- rock-salt CdTe: r²SCAN V/N 28.2 Å³/atom; vs experiment: CdTe (F-43m): volume = 34.01 Å³/atom (diffraction)
- rhombohedral N8Ti3Y5 in R-3m, -0.8% uniaxial deformation along [1-100]: PET-OMat-S (machine-learned potential) V/N 12.5 Å³/atom
- monoclinic O5TaW in C2/c: PBEsol V/N 16.0 Å³/atom
- AuSbO2 in R-3m: MACE-MPA-0 (machine-learned potential) V/N 17.7 Å³/atom
- Hf2FeGe in Cmcm: MACE-MPA-0 (machine-learned potential) V/N 16.8 Å³/atom
- tetragonal P2Pt2Y in P4/nmm: r²SCAN V/N 17.1 Å³/atom
- rock-salt NV, pressure: 4 GPa: GFN1-xTB (tight binding) V/N 8.1 Å³/atom; vs experiment: NV (Fm-3m) at ambient pressure: volume = 8.77 Å³/atom (diffraction)
- monoclinic ordered In0.6Ga0.4N in C2/m: PBEsol V/N 11.4 Å³/atom
- orthorhombic As2GeTi4Zr2 in Amm2, pressure: 4.5 GPa: PBEsol V/N 16.7 Å³/atom
- tetragonal CO2 in P42/mnm, initial space group P42/mnm: rev-vdW-DF2 V/N 14.2 Å³/atom; vs experiment: CO2 (Pa-3): volume = 14.82 Å³/atom (150 K, diffraction)
- ZrPt7 in Fm-3m, +3% uniaxial strain along [111]: EAM (force field) V/N 16.2 Å³/atom
- SO3 in P-421c, at 4 GPa: r2SCAN+D3(BJ) V/N 11.4 Å³/atom; vs experiment: SO3 (Pna21) at ambient pressure: volume = 14.34 Å³/atom (diffraction)
- orthorhombic Au2S2SeSn in Cmc21: PBEsol V/N 25.7 Å³/atom
- tetragonal Mg4Pt3Zn in P4/mmm: r²SCAN V/N 15.8 Å³/atom
- InGa7Se7S in P3m1, at 1.5 GPa: r2SCAN+D3(BJ) V/N 23.6 Å³/atom
- trigonal AcLi3Sb2 in P-3m1: PBEsol V/N 23.7 Å³/atom
- cubic O8Sr6Ta in Fm-3m, -1% biaxial strain parallel to (001): MS-PBEl V/N 18.0 Å³/atom
- trigonal Bi2MgZn2 in P-3m1: PBEsol V/N 24.9 Å³/atom
- tetragonal HgPbSe2 in P-4m2: r²SCAN V/N 34.4 Å³/atom
- tetragonal Fe3Ta2Zr in P4/mmm, spins antiparallel between neighbouring (100) planes: r²SCAN V/N 14.9 Å³/atom
- orthorhombic PbSe2Zn in Pmmn: vdW-DF3-opt2 V/N 26.9 Å³/atom
- monoclinic S6Se2Sn3Ti in C2, pressure: 0.5 GPa: PBEsol V/N 22.8 Å³/atom
- YIn2AlSb4 in I4/mmm: r²SCAN V/N 28.0 Å³/atom
- monoclinic Ge5NbSiTi2 in C2, pressure: 8 GPa: HSE03 V/N 14.7 Å³/atom